Simulation summary

hybrid DFT (HSE06) predicts that ZrSnS4 [P2/m] has a calculated min. direct gap of 1.47 eV.
hybrid DFT (HSE06) gives XeCl2 [P2/c] a calculated min. direct gap of 4.11 eV.
hybrid DFT (HSE06) gives NaGe2H2(OH) [R-3m] a calculated min. direct gap of 1.94 eV.
hybrid DFT (HSE06) predicts that Cs2KSbF6 [R3m] has a calculated min. direct gap of 5.67 eV.
hybrid DFT (HSE06) gives BaSbS2F [P21] a calculated min. direct gap of 2.53 eV and a calculated SOC-corrected band gap of 2.45 eV.
hybrid DFT (HSE06) gives PbHBr [P4/nmm] a calculated min. direct gap of 2.59 eV.
r2SCAN+rVV10 gives Na2Cd2TeO6 [C2/m] a calculated min. direct gap of 2.17 eV.
hybrid DFT (HSE06) predicts that Mg2MoTe2Cl4 [P3m1] has a calculated min. direct gap of 1.38 eV.
hybrid DFT (HSE06) predicts that KCaIrH6 [F-43m] has a calculated min. direct gap of 4.59 eV.
hybrid DFT (HSE06) gives Cs2PbF6 [P-3m1] a calculated min. direct gap of 5.94 eV, a ρ of 5.20 g/cc and an energy relative to the most stable decomposition products of -57 meV atom⁻¹.
hybrid DFT (HSE06) gives vacancy-ordered double perovskite K2PdCl6 [Fm-3m] a calculated min. direct gap of 2.27 eV.
hybrid DFT (HSE06) gives BSeCl [Amm2] a calculated min. direct gap of 2.74 eV.
hybrid DFT (HSE06) gives IrSeBr [F-43m] a calculated min. direct gap of 1.95 eV.
hybrid DFT (HSE06) predicts that Cd6Ti6O17(TeO3) [P1] has a calculated min. direct gap of 3.91 eV and a calculated SOC-corrected band gap of 3.75 eV.
DFT (r2SCAN) predicts that CsBeP [Cmcm] has a calculated min. direct gap of 1.10 eV.
hybrid DFT (HSE06) predicts that Li3NbO4 [Pmn21] has a calculated min. direct gap of 7.27 eV and a ρ of 3.29 g/cc.
hybrid DFT (HSE06) predicts that orthorhombic GeS [Pnma] has a calculated min. direct gap of 1.71 eV. Experiment gives it a smallest direct gap of 1.6 eV (single crystal, room-temperature absorption).
DFT (r2SCAN) predicts that two-layer pseudowollastonite (CaSiO3) has a calculated min. direct gap of 5.49 eV.
DFT (PBE) predicts that CuInHfS3 [Cmcm] has a calculated min. direct gap of 0.85 eV.
DFT (PBE) gives VFeP [F-43m] a calculated min. direct gap of 0.98 eV.
hybrid DFT (HSE06) predicts that K2MgSnSe4 [I-42m] has a calculated min. direct gap of 2.98 eV and a calculated SOC-corrected band gap of 2.84 eV.
HSE06+D3 gives NaLiCO3 [P-6c2] a calculated min. direct gap of 6.32 eV and a ρ of 2.34 g/cc.
hybrid DFT (HSE06) predicts that K2Ge3O7 [P-421m] has a calculated min. direct gap of 4.70 eV.
hybrid DFT (HSE06) gives cubic Rb2AgSbCl6 a calculated min. direct gap of 3.25 eV.